Computed values

r2SCAN+rVV10, harmonic run on Sn2Cs3I2Br5 (I4/mmm), element: Cs finished: lowest Γ-point optical phonon frequency (r2SCAN, negative if imaginary) = 16 cm⁻¹, highest Γ-point phonon frequency without LO-TO splitting (r2SCAN) = 136 cm⁻¹, minimum r2SCAN phonon frequency at cell-doubling zone-boundary points (negative if imaginary) = 6 cm⁻¹, r²SCAN minimum phonon frequency (negative if imaginary, otherwise set to 0) = 0 cm⁻¹, phonon cutoff frequency from r2SCAN = 162 cm⁻¹, mode-averaged phonon frequency ω_avg from the r2SCAN meta-GGA = 62 cm⁻¹
r2SCAN, harmonic run on CsCdP (P-6m2) finished: lowest Γ-point optical phonon frequency (r2SCAN, negative if imaginary) = 60 cm⁻¹, highest Γ-point phonon frequency without LO-TO splitting (r2SCAN) = 263 cm⁻¹, minimum r2SCAN phonon frequency at cell-doubling zone-boundary points (negative if imaginary) = 41 cm⁻¹, r²SCAN minimum phonon frequency (negative if imaginary, otherwise set to 0) = 0 cm⁻¹, upper limit of the r2SCAN phonon spectrum = 316 cm⁻¹, mode-averaged phonon frequency ω_avg from the r2SCAN meta-GGA = 122 cm⁻¹
r2SCAN+rVV10, harmonic run on anti-K2NiF4-type K4OBr2, element: K finished: lowest Γ-point optical phonon frequency (r2SCAN, negative if imaginary) = 53 cm⁻¹, highest Γ-point phonon frequency without LO-TO splitting (r2SCAN) = 301 cm⁻¹, minimum r2SCAN phonon frequency at cell-doubling zone-boundary points (negative if imaginary) = 20 cm⁻¹, r²SCAN minimum phonon frequency (negative if imaginary, otherwise set to 0) = 0 cm⁻¹, phonon cutoff frequency from r2SCAN = 354 cm⁻¹, mode-averaged phonon frequency ω_avg from the r2SCAN meta-GGA = 123 cm⁻¹
r2SCAN, harmonic run on LiKO (P63/mmc) finished: lowest Γ-point optical phonon frequency (r2SCAN, negative if imaginary) = 102 cm⁻¹, highest Γ-point phonon frequency without LO-TO splitting (r2SCAN) = 549 cm⁻¹, minimum r2SCAN phonon frequency at cell-doubling zone-boundary points (negative if imaginary) = 67 cm⁻¹, r²SCAN minimum phonon frequency (negative if imaginary, otherwise set to 0) = 0 cm⁻¹, phonon cutoff frequency from r2SCAN = 593 cm⁻¹, mode-averaged phonon frequency ω_avg from the r2SCAN meta-GGA = 280 cm⁻¹
r2SCAN, harmonic run on InCu3 (Fm-3m) finished: lowest Γ-point optical phonon frequency (r2SCAN, negative if imaginary) = 136 cm⁻¹, highest Γ-point phonon frequency without LO-TO splitting (r2SCAN) = 196 cm⁻¹, minimum r2SCAN phonon frequency at cell-doubling zone-boundary points (negative if imaginary) = -36 cm⁻¹, r²SCAN minimum phonon frequency (negative if imaginary, otherwise set to 0) = -36 cm⁻¹, phonon cutoff frequency from r2SCAN = 215 cm⁻¹
r2SCAN, harmonic run on Rh4La3Ge16 (I4/mmm) finished: lowest Γ-point optical phonon frequency (r2SCAN, negative if imaginary) = 29 cm⁻¹, highest Γ-point phonon frequency without LO-TO splitting (r2SCAN) = 267 cm⁻¹, minimum r2SCAN phonon frequency at cell-doubling zone-boundary points (negative if imaginary) = 22 cm⁻¹, r²SCAN minimum phonon frequency (negative if imaginary, otherwise set to 0) = 0 cm⁻¹, phonon cutoff frequency from r2SCAN = 269 cm⁻¹, mode-averaged phonon frequency ω_avg from the r2SCAN meta-GGA = 141 cm⁻¹
r2SCAN, harmonic run on AuCu3-type Sn3Y (Pm-3m), at: R finished: lowest Γ-point optical phonon frequency (r2SCAN, negative if imaginary) = 64 cm⁻¹, highest Γ-point phonon frequency without LO-TO splitting (r2SCAN) = 147 cm⁻¹, minimum r2SCAN phonon frequency at cell-doubling zone-boundary points (negative if imaginary) = 5 cm⁻¹, r²SCAN minimum phonon frequency (negative if imaginary, otherwise set to 0) = 0 cm⁻¹, phonon cutoff frequency from r2SCAN = 149 cm⁻¹, mode-averaged phonon frequency ω_avg from the r2SCAN meta-GGA = 85 cm⁻¹
r2SCAN, harmonic run on C49 HfSi2 (Cmcm) finished: lowest Γ-point optical phonon frequency (r2SCAN, negative if imaginary) = 112 cm⁻¹, highest Γ-point phonon frequency without LO-TO splitting (r2SCAN) = 454 cm⁻¹, minimum r2SCAN phonon frequency at cell-doubling zone-boundary points (negative if imaginary) = 75 cm⁻¹, r²SCAN minimum phonon frequency (negative if imaginary, otherwise set to 0) = 0 cm⁻¹, phonon cutoff frequency from r2SCAN = 460 cm⁻¹, mode-averaged phonon frequency ω_avg from the r2SCAN meta-GGA = 246 cm⁻¹
r2SCAN, harmonic run on Ag2Na2Br3Cl (P4/mmm) finished: lowest Γ-point optical phonon frequency (r2SCAN, negative if imaginary) = 27 cm⁻¹, highest Γ-point phonon frequency without LO-TO splitting (r2SCAN) = 191 cm⁻¹, minimum r2SCAN phonon frequency at cell-doubling zone-boundary points (negative if imaginary) = 17 cm⁻¹, r²SCAN minimum phonon frequency (negative if imaginary, otherwise set to 0) = 0 cm⁻¹, phonon cutoff frequency from r2SCAN = 208 cm⁻¹, mode-averaged phonon frequency ω_avg from the r2SCAN meta-GGA = 100 cm⁻¹
r2SCAN, harmonic run on PbInBaH (P3m1), element: Ba finished: lowest Γ-point optical phonon frequency (r2SCAN, negative if imaginary) = 76 cm⁻¹, highest Γ-point phonon frequency without LO-TO splitting (r2SCAN) = 1078 cm⁻¹, minimum r2SCAN phonon frequency at cell-doubling zone-boundary points (negative if imaginary) = 32 cm⁻¹, r²SCAN minimum phonon frequency (negative if imaginary, otherwise set to 0) = 0 cm⁻¹, phonon cutoff frequency from r2SCAN = 1171 cm⁻¹, mode-averaged phonon frequency ω_avg from the r2SCAN meta-GGA = 256 cm⁻¹
r2SCAN, harmonic run on NiWP2 (P63/mmc), element: Ni finished: lowest Γ-point optical phonon frequency (r2SCAN, negative if imaginary) = 90 cm⁻¹, highest Γ-point phonon frequency without LO-TO splitting (r2SCAN) = 385 cm⁻¹, minimum r2SCAN phonon frequency at cell-doubling zone-boundary points (negative if imaginary) = 57 cm⁻¹, r²SCAN minimum phonon frequency (negative if imaginary, otherwise set to 0) = 0 cm⁻¹, phonon cutoff frequency from r2SCAN = 434 cm⁻¹, mode-averaged phonon frequency ω_avg from the r2SCAN meta-GGA = 259 cm⁻¹
harmonic phonons (r2SCAN, with PBE+U's Born charges) run on NiO (Fm-3m) finished: lowest Γ-point optical phonon frequency (r2SCAN, negative if imaginary) = 369 cm⁻¹, highest Γ-point phonon frequency without LO-TO splitting (r2SCAN) = 393 cm⁻¹, minimum r2SCAN phonon frequency at cell-doubling zone-boundary points (negative if imaginary) = 179 cm⁻¹, r²SCAN minimum phonon frequency (negative if imaginary, otherwise set to 0) = 0 cm⁻¹, phonon cutoff frequency from r2SCAN = 590 cm⁻¹, mode-averaged phonon frequency ω_avg from the r2SCAN meta-GGA = 316 cm⁻¹ [measured: highest zone-centre phonon 399 cm⁻¹ (at room temperature, by infrared reflectivity, on a single crystal)]
r2SCAN+D4, harmonic run on AlTeBr3Cl4 (P213) finished: lowest Γ-point optical phonon frequency (r2SCAN, negative if imaginary) = 16 cm⁻¹, highest Γ-point phonon frequency without LO-TO splitting (r2SCAN) = 543 cm⁻¹, minimum r2SCAN phonon frequency at cell-doubling zone-boundary points (negative if imaginary) = 12 cm⁻¹, r²SCAN minimum phonon frequency (negative if imaginary, otherwise set to 0) = 0 cm⁻¹, phonon cutoff frequency from r2SCAN = 547 cm⁻¹, mode-averaged phonon frequency ω_avg from the r2SCAN meta-GGA = 157 cm⁻¹
r2SCAN+rVV10, harmonic run on MgNa2F4 (Pbam) finished: lowest Γ-point optical phonon frequency (r2SCAN, negative if imaginary) = 100 cm⁻¹, highest Γ-point phonon frequency without LO-TO splitting (r2SCAN) = 562 cm⁻¹, minimum r2SCAN phonon frequency at cell-doubling zone-boundary points (negative if imaginary) = 62 cm⁻¹, r²SCAN minimum phonon frequency (negative if imaginary, otherwise set to 0) = 0 cm⁻¹, phonon cutoff frequency from r2SCAN = 584 cm⁻¹, mode-averaged phonon frequency ω_avg from the r2SCAN meta-GGA = 276 cm⁻¹
r2SCAN, harmonic run on Sn16Pd17Hf17H4 (I-4), element: Sn finished: lowest Γ-point optical phonon frequency (r2SCAN, negative if imaginary) = 39 cm⁻¹, highest Γ-point phonon frequency without LO-TO splitting (r2SCAN) = 1610 cm⁻¹, minimum r2SCAN phonon frequency at cell-doubling zone-boundary points (negative if imaginary) = 27 cm⁻¹, r²SCAN minimum phonon frequency (negative if imaginary, otherwise set to 0) = 0 cm⁻¹, phonon cutoff frequency from r2SCAN = 1610 cm⁻¹, mode-averaged phonon frequency ω_avg from the r2SCAN meta-GGA = 192 cm⁻¹
r2SCAN+rVV10, harmonic run on Mo2Zr3S10 (P312) finished: lowest Γ-point optical phonon frequency (r2SCAN, negative if imaginary) = 2 cm⁻¹, highest Γ-point phonon frequency without LO-TO splitting (r2SCAN) = 472 cm⁻¹, minimum r2SCAN phonon frequency at cell-doubling zone-boundary points (negative if imaginary) = 2 cm⁻¹, r²SCAN minimum phonon frequency (negative if imaginary, otherwise set to 0) = 0 cm⁻¹, phonon cutoff frequency from r2SCAN = 472 cm⁻¹, mode-averaged phonon frequency ω_avg from the r2SCAN meta-GGA = 250 cm⁻¹